In6AlP2As5 in Cm was studied in DFT (r2SCAN), where its cell length a equals 18.43 angstrom, its unit cell dimension b equals 4.232 angstrom, its length of lattice vector c equals 10.37 angstrom, its density equals 5.102 g cm⁻³, its mean NN distance equals 2.547 angstrom and its conventional-cell β equals 112.0 deg. ordered NiSi₀.₂₅Ge₀.₇₅ in Pm (under biaxial strain of +0.8% in the (010) plane) was studied in DFT-PBE, where its cell length a equals 5.397 angstrom, its unit cell dimension b equals 3.410 angstrom, its length of lattice vector c equals 5.847 angstrom, its density equals 7.418 g cm⁻³, its mean NN distance equals 2.344 angstrom and its shortest Si–neighbor distance in the first coordination shell equals 2.285 angstrom. CsCl-type TlI in Pm-3m was studied in DFT-PBE, where its cell length a equals 4.279 angstrom, its density equals 7.023 g cm⁻³ and its mean NN distance equals 3.705 angstrom. As measured, it has a = 4.2 Å (cP2) and a density of 7.45 g/cm³ (cubic, calculated from crystal structure). Ti3CN2 in Immm was studied in DFT (r2SCAN), where its cell length a equals 3.017 angstrom, its unit cell dimension b equals 4.261 angstrom, its length of lattice vector c equals 9.079 angstrom, its density equals 5.224 g cm⁻³, its mean NN distance equals 2.124 angstrom and its shortest C–neighbor distance in the first coordination shell equals 2.118 angstrom. Y2AgGa in P4/mmm (at 1.5 GPa) was studied in DFT-PBEsol, where its cell length a equals 3.466 angstrom, its length of lattice vector c equals 7.328 angstrom, its density equals 6.704 g cm⁻³, its mean NN distance equals 3.051 angstrom, its shortest Ag–neighbor distance in the first coordination shell equals 3.078 angstrom and its maximum first-shell bond length around silver equals 3.078 angstrom. Ga2Al2N3As in Cm (+3% biaxial strain in the (010) plane) was studied in DFT (LDA), where its cell length a equals 12.67 angstrom, its unit cell dimension b equals 3.237 angstrom, its length of lattice vector c equals 5.905 angstrom, its density equals 4.762 g cm⁻³, its mean NN distance equals 2.005 angstrom and its shortest Al–neighbor distance in the first coordination shell equals 1.927 angstrom. Within DFT-PBE, AlMn₂B₂ MAB phase in Cmmm (-0.5% uniaxial deformation along [100]) is found to have a cell length a of 2.879 angstrom, a unit cell dimension b of 11.10 angstrom, a length of lattice vector c of 2.832 angstrom, a density of 5.817 g cm⁻³, a mean NN distance of 2.005 angstrom and a shortest Al–neighbor distance in the first coordination shell of 2.285 angstrom. In the lab, AlMn2B2 (orthorhombic Fe2AlB2-type MAB phase, Cmmm) shows a = 2.919, b = 11.06, c = 2.901 Å (ceramic, XRD Rietveld refinement, on the paper's own axes). Within DFT-PBEsol, Fe₃Mn₃HfGe₆ in P2 (-2% uniaxial deformation along [100]) is found to have a cell length a of 4.868 angstrom, a unit cell dimension b of 8.007 angstrom, a length of lattice vector c of 4.982 angstrom, a density of 9.247 g cm⁻³, a mean NN distance of 2.483 angstrom and a shortest Ge–neighbor distance in the first coordination shell of 2.443 angstrom. NiCo₃Si₄ in P2₁ (under biaxial strain of +3% in the (100) plane) was studied in DFT-PBE, where its cell length a equals 4.351 angstrom, its unit cell dimension b equals 4.592 angstrom, its length of lattice vector c equals 9.189 angstrom, its density equals 6.292 g cm⁻³, its mean NN distance equals 2.320 angstrom and its shortest Co–neighbor distance in the first coordination shell equals 2.310 angstrom. Al₂YLaO₆ in R32 (under biaxial strain of -0.5% in the (0001) plane) was studied in DFT-PBE, where its cell length a equals 5.336 angstrom, its length of lattice vector c equals 13.03 angstrom, its density equals 5.857 g cm⁻³, its mean NN distance equals 1.997 angstrom, its shortest Y–neighbor distance in the first coordination shell equals 2.285 angstrom and its maximum first-shell bond length around yttrium equals 2.285 angstrom. NiCu4 in R-3m was studied in DFT (r2SCAN), where its cell length a equals 2.511 angstrom, its length of lattice vector c equals 30.82 angstrom, its density equals 9.261 g cm⁻³ and its mean NN distance equals 2.497 angstrom. ordered In₀.₂Ga₀.₄Al₀.₄N in Cm (+0.8% uniaxial deformation along [001]) was studied in DFT-PBEsol, where its cell length a equals 16.72 angstrom, its unit cell dimension b equals 3.195 angstrom, its length of lattice vector c equals 4.567 angstrom, its density equals 5.352 g cm⁻³, its mean NN distance equals 1.928 angstrom and its shortest In–neighbor distance in the first coordination shell equals 2.121 angstrom. YLuO3 in P3m1 (+2% biaxial strain in the (11-20) plane) was studied in DFT-PBE, where its cell length a equals 3.656 angstrom, its length of lattice vector c equals 5.950 angstrom, its density equals 7.668 g cm⁻³, its mean NN distance equals 2.249 angstrom, its shortest O–neighbor distance in the first coordination shell equals 2.153 angstrom and its maximum first-shell bond length around oxygen equals 2.681 angstrom. Within DFT-PBE, cubic PbCsF₃ is found to have a cell length a of 4.900 angstrom, a density of 5.604 g cm⁻³, a mean NN distance of 2.653 angstrom, a shortest Cs–neighbor distance in the first coordination shell of 3.465 angstrom and a maximum first-shell bond length around cesium of 3.465 angstrom. In the lab, it shows a = 4.775 Å (diffraction) and a density of 6 g/cm³. CoTiGe in P6̄2m was studied in DFT-PBE, where its cell length a equals 6.176 angstrom, its length of lattice vector c equals 3.754 angstrom, its density equals 7.207 g cm⁻³, its mean NN distance equals 2.469 angstrom, its shortest Ge–neighbor distance in the first coordination shell equals 2.390 angstrom and its maximum first-shell bond length around germanium equals 2.668 angstrom. In experiments on it, a = 6.222, c = 3.727 Å (Fe2P type, hexagonal, X-ray diffraction). GeSb2S4 in R3m (-0.5% uniaxial strain along [0001]) was studied in r2SCAN+rVV10, where its cell length a equals 3.839 angstrom, its length of lattice vector c equals 38.21 angstrom, its density equals 4.540 g cm⁻³, its mean NN distance equals 2.640 angstrom, its shortest Sb–neighbor distance in the first coordination shell equals 2.642 angstrom and its maximum first-shell bond length around antimony equals 2.897 angstrom. InB₂N₃ in Cmc2₁ (under biaxial strain of +1.5% in the (100) plane) was studied in DFT-PBEsol, where its cell length a equals 2.764 angstrom, its unit cell dimension b equals 16.40 angstrom, its length of lattice vector c equals 4.490 angstrom, its density equals 5.824 g cm⁻³, its mean NN distance equals 1.685 angstrom and its shortest In–neighbor distance in the first coordination shell equals 2.142 angstrom. Within DFT-PBE, Ga3Al4PAs6 in Cm (+1% biaxial strain in the (100) plane) is found to have a cell length a of 13.31 angstrom, a unit cell dimension b of 4.076 angstrom, a length of lattice vector c of 12.22 angstrom, a density of 4.016 g cm⁻³, a mean NN distance of 2.462 angstrom and a shortest As–neighbor distance in the first coordination shell of 2.474 angstrom. Within DFT-PBEsol, TiCrCN in R3m (under biaxial strain of -3% in the (0001) plane) is found to have a cell length a of 2.871 angstrom, a length of lattice vector c of 14.44 angstrom, a density of 6.088 g cm⁻³, a mean NN distance of 2.015 angstrom, a shortest N–neighbor distance in the first coordination shell of 2.061 angstrom and a maximum first-shell bond length around nitrogen of 2.082 angstrom. ordered W₀.₂₅Mo₀.₇₅S₂ in Cm (+0.5% uniaxial deformation along [001]) was studied in PBE+D3(BJ), where its cell length a equals 24.07 angstrom, its unit cell dimension b equals 3.151 angstrom, its length of lattice vector c equals 5.492 angstrom, its density equals 5.821 g cm⁻³, its mean NN distance equals 2.401 angstrom and its shortest S–neighbor distance in the first coordination shell equals 2.399 angstrom. ordered Hf₁.₅Zr₀.₅N in Amm2 (under biaxial strain of -1% in the (001) plane) was studied in DFT-PBE, where its cell length a equals 3.238 angstrom, its unit cell dimension b equals 7.488 angstrom, its length of lattice vector c equals 7.668 angstrom, its density equals 11.69 g cm⁻³, its mean NN distance equals 2.230 angstrom and its shortest Hf–neighbor distance in the first coordination shell equals 2.214 angstrom. TaVAsP in Imm2 was studied in DFT-PBE, where its cell length a equals 3.306 angstrom, its unit cell dimension b equals 3.349 angstrom, its length of lattice vector c equals 11.33 angstrom, its density equals 8.946 g cm⁻³ and its mean NN distance equals 2.497 angstrom. Within DFT (r2SCAN), SiO2 in Ama2 is found to have a cell length a of 8.310 angstrom, a unit cell dimension b of 8.810 angstrom, a length of lattice vector c of 4.993 angstrom, a density of 2.184 g cm⁻³, a mean NN distance of 1.611 angstrom and a shortest Si nearest-neighbor distance of 1.611 angstrom. In the lab, SiO2 (hexagonal quartz-like) shows a density of 2.65 g/cm³. Within DFT-PBEsol, Sn2Ge3SiN8 in C2/m is found to have a cell length a of 10.30 angstrom, a unit cell dimension b of 5.999 angstrom, a length of lattice vector c of 5.956 angstrom, a density of 6.571 g cm⁻³, a mean NN distance of 1.946 angstrom and a conventional-cell β of 125.1 deg. SmO in Fm-3m (at 12 GPa) was studied in DFT-PBE, where its cell length a equals 4.882 angstrom, its density equals 9.499 g cm⁻³, its mean NN distance equals 2.441 angstrom, its shortest Sm–neighbor distance in the first coordination shell equals 2.441 angstrom, its maximum first-shell bond length around samarium equals 2.441 angstrom and its volumetric change equals -8.908 %. In the lab, SmO (rock salt, Fm-3m) shows a = 4.943 Å (phase prepared at high pressure). Within PBE+D3(BJ), ordered GaTe₀.₂₅Se₀.₅S₀.₂₅ in P3m1 (under biaxial strain of -3.6% in the (0001) plane) is found to have a cell length a of 3.676 angstrom, a length of lattice vector c of 16.24 angstrom, a density of 5.213 g cm⁻³, a mean NN distance of 2.440 angstrom, a shortest S–neighbor distance in the first coordination shell of 2.369 angstrom and a maximum first-shell bond length around sulfur of 2.369 angstrom. Within DFT-PBEsol, CdZnO2 in P3m1 (-1% uniaxial strain along [0001]) is found to have a cell length a of 3.398 angstrom, a length of lattice vector c of 11.14 angstrom, a density of 6.252 g cm⁻³, a mean NN distance of 2.038 angstrom, a shortest O–neighbor distance in the first coordination shell of 1.941 angstrom and a maximum first-shell bond length around oxygen of 2.201 angstrom. Within PBE+U, CoLa₄O₇ in C2/m is found to have a cell length a of 13.29 angstrom, a unit cell dimension b of 4.110 angstrom, a length of lattice vector c of 9.313 angstrom and a conventional-cell β of 132.9 deg. NiPd in P6̄m2 was studied in DFT-PBEsol, where its cell length a equals 2.661 angstrom, its length of lattice vector c equals 4.174 angstrom, its density equals 10.71 g cm⁻³, its mean NN distance equals 2.591 angstrom, its shortest Pd–neighbor distance in the first coordination shell equals 2.591 angstrom and its maximum first-shell bond length around palladium equals 2.661 angstrom. L12 PtFe₃ in Pm3̄m was studied in DFT-PBEsol, where its cell length a equals 3.667 angstrom, its density equals 12.22 g cm⁻³, its mean NN distance equals 2.593 angstrom, its shortest Pt–neighbor distance in the first coordination shell equals 2.593 angstrom and its maximum first-shell bond length around platinum equals 2.593 angstrom. Measurements on PtFe3 (Pm-3m) find a = 3.73 Å (L1_2, ordered, below 850 C). Ag3In3Bi2 in Pmm2 (at 4 GPa) was studied in DFT-PBE, where its cell length a equals 4.496 angstrom, its unit cell dimension b equals 6.083 angstrom, its length of lattice vector c equals 6.851 angstrom, its density equals 9.626 g cm⁻³, its mean NN distance equals 2.935 angstrom and its average first-shell bond length around the Bi site equals 3.248 angstrom. Within DFT-PBEsol, CuNiCo₃ in R3m is found to have a cell length a of 2.454 angstrom, a length of lattice vector c of 30.39 angstrom, a density of 9.401 g cm⁻³, a mean NN distance of 2.428 angstrom, a shortest Cu–neighbor distance in the first coordination shell of 2.454 angstrom and a maximum first-shell bond length around copper of 2.530 angstrom.